When the (11-20) surface of MgZnO2 [P3m1] (6.6 Å film) is calculated with r²SCAN, the ionization potential is 5.91 eV.

We ran LDA on a ZnSnO3(001) slab [C2/m, no. 12] (17.4 Å film) and found that its electron affinity (EA) is 6.56 eV.

We ran HSE06@PBE on a sheet of W3S5Te [Cm] (1 layer) and found that its calculated min. direct gap is 2.356 eV.

We ran LDA on the As_S defect (next to 2 Ta and 1 W) in TaW2MoS8 [Pmm2, no. 25] (1 in 16) and found that its electronic DOS in a window of about ±0.4 eV centered on the Fermi energy is 0.277 states/eV per atom.

When the (110) surface of TiNbSi4 [F222] (8.3 Å film) is calculated with GGA-PBEsol, the mean nearest-neighbour distance is 2.493 angstrom, the slab thickness between the outermost nuclei is 7.470 angstrom and the minimum interatomic distance is 2.432 angstrom.

When the As_S defect (next to 3 In) in InGaSSe [P3m1, no. 156] (1 in 8) is calculated with MACE-MPA-0+D3(BJ) (machine-learned potential), the energy of substitution is 1.80 eV.

We ran GGA-PBE on the (001) surface of FeTi2S4 [C2/m] (5.0 Å film) (remark: doubtful) and found that its E_vac − E_F is 4.93 eV.

When HfVO4 [P21/m] is calculated with SevenNet-l3i5 (machine-learned potential), the bulk modulus is 106 GPa.

When the Al_Si defect (site 6 of 7) in ordered Ge0.3Si0.7 [Cm, no. 8] (1 in 21) is calculated with LDA, the energy of substitution is 0.77 eV.

We ran revPBE on a Ga2AsBi(11-20) slab [R3m, no. 160] (4.2 Å film) and found that its ionization potential is 4.52 eV.

We ran GGA-PBE on a Cu2GaAlO4(010) slab [C2/m, no. 12] (7.4 Å film) and found that its ionization potential is 4.73 eV.

We ran GGA-PBE on a HfVSi4(010) slab [Amm2, no. 38] (3.6 Å film) and found that its E_vac − E_F is 4.52 eV.

When the (11-20) surface of AlBNP [P3m1] (9.5 Å film) is calculated with HSE06@PBE, the electron affinity (EA) is 3.12 eV.

We ran LDA on an AgCuSn(001) slab [I4/mmm, no. 139] (12.8 Å film) (remark: doubtful) and found that its electronic DOS in a window of about ±0.2 eV centered on the Fermi energy is 0.346 states/eV per atom.

We ran PBE0 on the Cr_W defect in ordered W0.5Mo0.5S2 [P-3m1, no. 164] (1 in 6) (remark: doubtful) and found that its calculated largest gap near E_F is 1.550 eV and its calculated energy gap between occupied and unoccupied states is 1.550 eV. In experiments on undoped W0.5Mo0.5S2 (alloy, P63/mmc), the band gap is 1.4 eV (photoluminescence at ambient conditions).

We ran HSE on CaPbTi2O6 [Pmm2, no. 25] and found that its calculated energy band gap is 3.90 eV.

We ran WC on YAl2 [Fd-3m, no. 227] and found that its electronic DOS in a window of about ±0.4 eV centered on the Fermi energy is 0.526 states/eV per atom.

When a (100) film of In3PAsSb (about 9 Å thick ({100} on the underlying tetragonal axes), with Bi for the outermost As) is calculated with HSE06@PBE, the calculated energy band gap is 0.71 eV.

When a 2D sheet of YBr [P-3m1, no. 164] (3 layers) is calculated with LDA, the electronic DOS in a window of about ±0.2 eV centered on the Fermi energy is 1.377 states/eV per atom.

We ran r2SCAN+rVV10 on a bcc Fe(001) slab (9.9 Å film) and found that its calculated energy band gap is 0.00 eV. In the lab, bulk Fe (Im-3m) shows a band gap of 0 eV (a metal, no gap).

We ran GGA-PBEsol on S substituting for O (4-fold site) in monoclinic ZrO2 [P21/c] (1 in 16) (remark: doubtful: it includes the strain energy of another functional's geometry) and found that its energy of substitution is 4.59 eV.

We ran GGA-PBEsol on a NaLiGa2Te4(100) slab [I-4, no. 82] (13.5 Å film) and found that its calculated energy band gap is 1.51 eV.

When MoTiS3Te [P3m1] is calculated with LDA (remark: doubtful), the electronic DOS in a window of about ±0.4 eV centered on the Fermi energy is 0.490 states/eV per atom and the spin polarization ratio near the Fermi energy is 3.74 %.

We ran PBE+D3(BJ) on Bi3Se4 [R-3m] and found that its electronic DOS in a window of about ±0.2 eV centered on the Fermi energy is 0.396 states/eV per atom.

We ran revPBE on ordered Si0.625Ge0.375 [P-43m, no. 215] and found that its calculated energy band gap is 0.60 eV.

When W2Mo [Fmmm] is calculated with PW91, the electronic DOS in a window of about ±0.2 eV centered on the Fermi energy is 0.533 states/eV per atom and the mean magnitude of the group velocity on the Fermi surface is 7.197 10⁵ m/s.

We ran GGA-PBE on a (110) film of AlNi (about 10 Å thick) and found that its electronic DOS in a window of about ±0.2 eV centered on the Fermi energy is 0.491 states/eV per atom.

When a CuAl2-type Zr2Ni(101) slab (10.0 Å film) is calculated with r²SCAN, the surface formation energy is 1.86 J/m^2.

We ran PW91 on a sheet of VPt3Se8 [P-3m1] (2 layers) and found that its electronic DOS in a window of about ±0.2 eV centered on the Fermi energy is 0.343 states/eV per atom, its spin polarization ratio near the Fermi energy is 71.03 % and its highest spin magnetic moment among all atomic sites is 1.428 μB.

When a half-Heusler YPtBi(110) slab (4.8 Å film) is calculated with GGA-PBEsol (remark: doubtful: it includes the strain energy of another functional's geometry), the surface formation energy is 1.10 J/m^2.

We ran rSCAN on the W_Ti defect in TiH [Fm-3m, no. 225] (1 in 16) and found that its electronic DOS in a window of about ±0.4 eV centered on the Fermi energy is 0.720 states/eV per atom.

We ran PET-OMAD-S (machine-learned potential) on an ordered Hf0.5Ti0.5N(110) slab [P4/mmm, no. 123] (6.5 Å film) and found that its surface formation energy is 1.35 J/m^2.